First-principles data

CO2 [C2/m] by r2SCAN (remark: doubtful) -> hole eff. mass (directional harmonic avg.) 1.964 m_0
HfN [P63/mmc], -2.25% uniaxial strain along [0001] by r²SCAN+rVV10 -> calculated band gap Eg 0.0 eV; vs experiment: unstrained HfN (Fm-3m): band gap 0 eV (a metal, no gap)